Simulation summary

At the r2SCAN+rVV10 level, CdSnSbAs (Cc) shows an average volume per atom of 31.1 Å³ per atom.
According to r2SCAN+rVV10, monoclinic C12H6Br4O4S (C2/c) has an average volume per atom of 13.6 Å³ per atom.
According to r2SCAN meta-GGA, V2AuAl (I4/mmm) has an average volume per atom of 14.9 Å³ per atom.
According to r2SCAN meta-GGA, PtCrSnO6 (P42nm) has an average volume per atom of 10.8 Å³ per atom.
At the r2SCAN meta-GGA level, cubic barium cobalt arsenide BaCo4As12 (Im-3) shows an average volume per atom of 17.3 Å³ per atom.
According to r2SCAN meta-GGA, BaPt3In4 (P4/mmm) has an average volume per atom of 23.4 Å³ per atom.
According to r2SCAN meta-GGA, HfRhIrSn (I-4m2) has an average volume per atom of 16.8 Å³ per atom.
At the r2SCAN meta-GGA level, tetragonal Ti-Ta-Ir compound TiTaIr2 (P4/mmm) shows an average volume per atom of 15.3 Å³ per atom.
At the r2SCAN meta-GGA level, orthorhombic calcium copper phosphide Ca4Cu5P6 (Cmcm) shows an average volume per atom of 17.7 Å³ per atom.
At the r2SCAN meta-GGA level, Nb3Ru3Pd2 (Pmmm) shows an average volume per atom of 15.3 Å³ per atom.
According to r2SCAN+rVV10, monoclinic potassium cerium copper selenide K2CeCu2Se4 (C2/m) has an average volume per atom of 24.7 Å³ per atom.
According to r2SCAN meta-GGA, rhombohedral potassium thallium scandium fluoride K2TlScF6 (R-3) has an average volume per atom of 18.4 Å³ per atom.
In experiments on BaSe2 (C2/c), the volume is 33.10 Å³/atom (diffraction). At the r2SCAN+rVV10 level, BaSe2 (Cm) shows an average volume per atom of 35.7 Å³ per atom.
At the r2SCAN meta-GGA level, monoclinic rubidium barium plutonium oxide Rb3Ba2PuO6 (C2/m) shows an average volume per atom of 20.3 Å³ per atom.
At the r2SCAN meta-GGA level, orthorhombic Cu-Ag compound Cu9Ag (Pmmm) shows an average volume per atom of 12.1 Å³ per atom.
According to r2SCAN+rVV10, Tl2Mg3Br8 (C2/m) has an average volume per atom of 31.3 Å³ per atom.